- La1 P1 Pd1 (space group P6₃/mmc, hexagonal): PET-OMat-S (machine-learned potential) formation energy per atom -1.32 eV per atom
- Ag1 Al1 Cs1 F6 (space group C2, monoclinic): DFT-r2SCAN formation energy per atom -2.79 eV per atom
- ordered PbSe₀.₇₅Te₀.₂₅ (space group R3m, rhombohedral): DFT-PBEsol formation energy per atom -0.27 eV per atom
- Co1 P4 Pt1 W2 (space group P-3m1, trigonal): DFT-PBEsol formation energy per atom -0.52 eV per atom
- Al1 Hf1 Ni1 Ru1 (space group F-43m, cubic): DFT-r2SCAN formation energy per atom -0.69 eV per atom
- Ga3 Pd2 Sr1 (space group P6/mmm, hexagonal): DFT-HSE06 (remark: doubtful: it includes the strain energy of another functional's geometry) formation energy per atom -0.73 eV per atom
- C4 Mo1 V1 W2 (space group R3m, rhombohedral): SevenNet-l3i5 (machine-learned potential) formation energy per atom 0.03 eV per atom
- BaLa2O2 (space group I4/mmm): BLYP (remark: doubtful: it relaxed to a cell whose proportions differ from the given one's by over 8%) formation energy per atom -2.31 eV per atom
- tetragonal Cr₂B: PET-OMat-S (machine-learned potential) formation energy per atom -0.38 eV per atom
- Sc4Sb3Se (space group Cmmm): DFT-r2SCAN formation energy per atom -1.31 eV per atom
- L12 Fe3Pt (space group Pm-3m): MS-B86bl formation energy per atom -0.14 eV per atom
- YSc3In2N6 (space group P3m1): optB86b-vdW (remark: doubtful: it includes the strain energy of another functional's geometry) formation energy per atom -1.34 eV per atom
- La4 O2 S1 Te3 (space group Cm, monoclinic): r2SCAN+D3(BJ) (remark: doubtful: it includes the strain energy of another functional's geometry) formation energy per atom -2.65 eV per atom
- Al2 Cu2 Ir1 Mo2 Ni1 (space group P-4m2, tetragonal): DFT-PBEsol formation energy per atom -0.10 eV per atom
- K1 Nb1 O3 (space group R-3, rhombohedral): MACE-MPA-0 (machine-learned potential) formation energy per atom -2.60 eV per atom; vs measured: K1 Nb1 O3 (orthorhombic perovskite, Amm2): formation enthalpy -1336 kJ/mol, or -2.769 eV/atom (powder, 298 K, oxide melt solution calorimetry with thermochemical cycle)
- ordered Mg₀.₅Zn₀.₅Ge₀.₅Si₀.₅P₂ (space group I-4, tetragonal): SevenNet-l3i5 (machine-learned potential) formation energy per atom -0.32 eV per atom
- Mg2Zn2S3Se (space group P3m1): DFT-PBEsol formation energy per atom -1.04 eV per atom
- ZrPdSi2 (space group R-3m): DFT-r2SCAN formation energy per atom -0.63 eV per atom
- ZrCoAl5 (space group P4/mmm): r2SCAN+rVV10 (remark: doubtful: it includes the strain energy of another functional's geometry) formation energy per atom -0.50 eV per atom
- Pb1 S2 Sn4 Te4 Zn1 (space group Cm, monoclinic): DFT-r2SCAN formation energy per atom -0.38 eV per atom
- Ag1 Ga1 Hg2 Te4 (space group I-42m, tetragonal): DFT-HSE06 formation energy per atom -0.34 eV per atom
- As1 Au1 Ba2 (space group R-3m, rhombohedral): DFT-HSE06 (remark: doubtful: it includes the strain energy of another functional's geometry) formation energy per atom -1.02 eV per atom
- Al2 As4 Be1 Si1 (space group I-42m, tetragonal): PET-OMat-S (machine-learned potential) formation energy per atom -0.32 eV per atom
- stannite Ag₂ZnSnS₄: DFT-PBEsol formation energy per atom -0.39 eV per atom
- Pd8 Zn1 (space group I4/mmm, tetragonal): DFT-r2SCAN formation energy per atom -0.17 eV per atom
- K2 Pd1 S3 (space group C2/m, monoclinic): r2SCAN+rVV10 formation energy per atom -0.80 eV per atom
- ordered Ta₀.₇₅Nb₀.₂₅S₂ (space group R-3m, rhombohedral): r2SCAN+D3(BJ) formation energy per atom -1.26 eV per atom
- C3 N6 Sc2 (space group R-3c, rhombohedral): DFT-HSE06 formation energy per atom -0.81 eV per atom
- ordered Ge₀.₆₂₅Sn₀.₃₇₅ (space group R3m, rhombohedral): N12 formation energy per atom 0.05 eV per atom
- Al2 Cu2 Rh1 (space group P3m1, trigonal): MS2 (remark: doubtful: it includes the strain energy of another functional's geometry) formation energy per atom -0.34 eV per atom
- Bi1 In3 O7 (space group Cmcm, orthorhombic): DFT-PBEsol formation energy per atom -1.30 eV per atom
- In4 N1 Sb3 (space group Pmm2, orthorhombic): DFT-HSE06 formation energy per atom 0.04 eV per atom